First-principles data

* CN3Zr4 (R-3m): DFT-PBEsol mean atomic volume 12 Å³/atom
* wurtzite MgTe: DFT (r2SCAN) mean atomic volume 34 Å³/atom; vs measured: volume = 33.00 Å³/atom (diffraction)